BeMnS2 (space group I-42d, #122), at 4.5 gigapascals; mBEEF; theoretical smallest direct gap: 2.844 eV
Ga2Te5 (space group I4/m, #87), uniaxial [100] strain of +3%; DSH; theoretical smallest direct gap: 1.877 eV [experimental value: Ga2Te5 (I4/m): smallest direct gap = 1.36 eV (film, optical absorption corrected for scattering)]
Hf3Si2GeN8 (space group Cm, #8), at 10 gigapascals; DD-r2SCANH; theoretical smallest direct gap: 2.054 eV
Sr5CaO6 (space group C2/m, #12), -3% (010) biaxial strain; HSE06 hybrid DFT; theoretical smallest direct gap: 4.806 eV; energy relative to the unstrained cell: 20.51 meV/atom; mean in-plane stress, positive in tension: -6.508 GPa
SrMg5Se6 (space group C2/m, #12); r2SCAN meta-GGA; theoretical smallest direct gap: 3.007 eV
InSeCl7 (space group P1, #1); DFT-LDA; theoretical smallest direct gap: 2.773 eV
AgBC4N4 (space group P-43m); DFT (PBEsol); theoretical smallest direct gap: 4.260 eV
CO2 (space group P4_2/mnm, #136), at 1 gigapascals; PBEsol+D3; theoretical smallest direct gap: 7.125 eV